DFT results

Zr6RuC in #2 | HSE | E_f: -0.40 eV atom⁻¹
Cd2ScPd3 in #123 | GGA-PBEsol | N(E) within ~0.2 eV of E_F: 0.352 states/eV per atom
C12H10Cl2HgN2O4 in P-1 | mBJ (remark: doubtful) | orientationally averaged effective hole mass (harmonic average): 2.734 m₀
Ta2Ti2Cu3 in P3m1 | r²SCAN+SOC (remark: doubtful: it includes the strain energy of another functional's geometry) | E_f: -0.03 eV atom⁻¹
C6H4BCl3N2Se in #12, P = 6 GPa | HISS | electron effective mass: 1.87 m₀
V4WC4N in #166 | r²SCAN | V/N: 9.2 Å^3/atom
NbMo4Co in #216 | PET-OMat-S (machine-learned potential) (remark: not the ground state) | V/N: 16.5 Å^3/atom
La6UO12 in #148, +1% biaxial strain parallel to (0001) | GGA-PBEsol | V/N: 16.4 Å^3/atom; vs lab value: unstrained La6UO12 (R-3): volume 16.62 Å³/atom (diffraction)
PbWF6 in #148 | GGA-PBEsol | calculated E_g: 0.00 eV
YLu2As3 in #139 | SevenNet-l3i5 (machine-learned potential) | lowest Γ-point phonon frequency excluding acoustic modes (imaginary reported as negative): 55.07 cm-1
Ti7Sn in I4/mmm, on the lattice of V7Sn | MACE-MPA-0 (machine-learned potential) | incompressibility: 229 GPa
C5H8NO3PSe in P21/c | HSE06+D3 | calculated minimum vertical band gap: 3.197 eV
Bi2GaS4I in C2/m | PET-MAD-S 1.6 (machine-learned potential) (remark: without LO-TO splitting) | ω_max(Γ): 332 cm-1
Co4CuIn in #216, moments aligned in the same direction | GGA-PBEsol | V/N: 12.4 Å^3/atom
Ru2CoNiAl4 in I-4m2 | vdW-DF2 | N(E) within ~0.4 eV of E_F: 0.508 states/eV per atom | configurational energy relative to the ordered P4/mmm structure containing 100% unlike pairs: 14.07 meV per atom
BaSr2S3 in #12 | r²SCAN | E_f: -2.46 eV atom⁻¹